First-principles data

CdZn3Se4 (P-43m), +1.6% biaxial strain in the (001) plane, other dimensions held by AM05 -> computed direct band gap 1.107 eV; vs measured: CdZn3Se4 (alloy, F-43m): band gap 2.46 eV (film, 15 K, photoluminescence)